[MACE-MPA-0+D3(BJ) (machine-learned potential)] HfZrBr4Cl4 (P2): G_VRH = 7.43 GPa, E_VRH = 18.63 GPa, maximum zone-centre vibrational frequency of the computational cell = 366.3 cm^-1, ΔE_mix vs. P2 HfZrCl8 and P2 HfZrBr8 = -4.444 meV/atom, Poisson's ratio (Hill) = 0.254
[SevenNet-0+D3(BJ) (machine-learned potential)] ordered GaSe0.75S0.25 (P3m1, trigonal), substitutional zinc impurity at the gallium site (site 4 of 4), under +2% of biaxial strain in the (0001) plane, 1 in 16: substitutional energy = 0.6 eV
[PET-OMat-S (machine-learned potential)] hafnium silicate (HfSiO4) (I4_1/amd, tetragonal), (110) face, 7.0 Å film: surface energy σ = 1.2 J m⁻²
[r²SCAN] B20 PtAl (P2_13, cubic), (001) face, 9.8 Å film (remark: doubtful: it includes the strain energy of another functional's geometry): surface energy σ = 1.5 J m⁻²
[GGA-PBE] wurtzite GaP (P63mc): calculated E_g = 1.3 eV; vs experiment: GaP (wurtzite, P63mc): band gap = 2.13 eV (nanostructure, 4 K)
[GGA-PBE] HfTi2N3 (I4/mmm, tetragonal), (110) face, 6.5 Å film: workfunction = 2.6 eV
[r²SCAN] VWCo2Si2 (Pmc21), (010) surface, 6.8 Å film: calculated E_g = 0.0 eV
[LDA] rubidium hexafluoroarsenate (RbAsF6) (R-3, rhombohedral), (11-20) face, 11.4 Å film (remark: doubtful: it includes the strain energy of another functional's geometry): surface energy σ = 0.3 J m⁻²
[PBE+D3] Sb4Se3SI4 (Pm, monoclinic): E_f = -0.5 eV atom⁻¹
[PBE+D3(BJ)] Sb2O2BrI (P4mm, tetragonal): volume per atom = 21 Å^3/atom
[SevenNet-l3i5 (machine-learned potential)] GaVC2 (P3m1, trigonal): min. optical phonon freq. at Γ (imag. as negative) = 65.38 cm^-1
[PET-OMat-S (machine-learned potential)] PdSe2 (Pa-3), neutral Se-on-Pd antisite, 24-atom cell, Se-rich: defect formation energy = 1.2 eV
[GGA-PBE] PtNi2 (P21/m): shortest interatomic distance = 2.512 angstrom
[LDA] W3AlC2 (P6_3/mmc, hexagonal), substitutional indium impurity at the aluminum site, 16.7% In: density of states N(E) averaged over approximately E_F ± 0.4 eV = 0.601 states/eV per atom
[r²SCAN] Bi2Sb2S3Te3, 2D form (remark: doubtful): E_vac − E_VBM = 6.3 eV
[PBE+D3(BJ)] ordered CdI1.5Cl0.5 (R-3m, rhombohedral), 2D form, 2 layers: E_vac − E_VBM = 6.3 eV
[LDA] Ga5Al3N3As5 (P3m1, trigonal): density of states N(E) averaged over approximately E_F ± 0.4 eV = 0.073 states/eV per atom
[vdW-DF-cx] MoNbS2Se2 (P-6m2, hexagonal), neutral molybdenum vacancy, 24-atom cell, from the pure elements (remark: doubtful: it includes the strain energy of another functional's geometry): defect formation energy = 6.5 eV
[SevenNet-0 (machine-learned potential)] AgInSeS (I2_12_12_1, orthorhombic): ΔE_mix vs. I-42d AgInSe2 and I-42d AgInS2 = 2.994 meV/atom
[LDA] ordered ScAs0.25P0.75 (Pm-3m, cubic): G_VRH = 68.71 GPa, E_VRH = 169.8 GPa, maximum zone-centre vibrational frequency of the computational cell = 323.3 cm^-1, ΔE_mix vs. Fm-3m ScAs and Fm-3m ScP = 8.223 meV/atom, Poisson's ratio (Hill) = 0.236, longitudinal wave velocity of the polycrystalline aggregate = 7.048 km/s
[GGA-PBEsol] Cd2Al5 (I4/mmm, tetragonal), (100) face, 7.4 Å film: surface energy σ = 0.9 J m⁻²
[LDA] Pb6SSe3Te2 (P3m1, trigonal), neutral interstitial copper, 48-atom cell, from the pure elements (remark: doubtful): defect formation energy = 0.9 eV
[r²SCAN] α-potassium hydrogen difluoride (I4/mcm, tetragonal), (100) face, 5.6 Å film: E_vac − E_CBM = 1.0 eV
[GGA-PBE] zinc-blende AlAs (F-43m), (110) surface, 10.1 Å film: surface energy σ = 0.7 J m⁻²